Simulation summary

DFT-HSE06 gives Sn$_{2}$Si$_{5}$Ge (No. 6) an average volume per atom of 24 Å³/atom.
PET-OMat-S+D3(BJ) (machine-learned potential) predicts that GeAsSe (Pnna) has an average volume per atom of 25 Å³/atom. Experiment gives GeAsSe (Pnna) a volume of 24.94 Å³/atom (diffraction).
PET-MAD-S 1.6 (machine-learned potential) gives MgAgGaSe$_{3}$ (No. 8) an average volume per atom of 25 Å³/atom.
AM05 gives AlSiCN (P3m1) (-0.8% uniaxial strain along [11-20]) an average volume per atom of 10 Å³/atom.
r2SCAN+D3(BJ)-ATM predicts that Ca$_{2}$BiSbO$_{6}$ (No. 148) has an average volume per atom of 14 Å³/atom.
PET-MAD-S 1.6 (machine-learned potential) gives RuIr$_{2}$ (No. 139) an average volume per atom of 14 Å³/atom.
GFN1-xTB (tight binding) gives Ga$_{2}$Al$_{3}$As$_{5}$ (No. 5) an average volume per atom of 23 Å³/atom.
DFT-r2SCAN predicts that Ti2IrSi2 (Immm) has an average volume per atom of 15 Å³/atom.
PET-OMat-S (machine-learned potential) gives Mo$_{2}$RhNi (No. 123) an average volume per atom of 14 Å³/atom.
SCAN+rVV10 predicts that HfPtSi (No. 186) has an average volume per atom of 16 Å³/atom. Experiment gives HfPtSi (Pnma) a volume of 15.91 Å³/atom (diffraction).
r2SCAN+SOC gives CaPdCuP2 (I-4m2) an average volume per atom of 16 Å³/atom.
GAM gives Sn3InO (Pm-3m) (+2% biaxial strain in the (001) plane) an average volume per atom of 25 Å³/atom.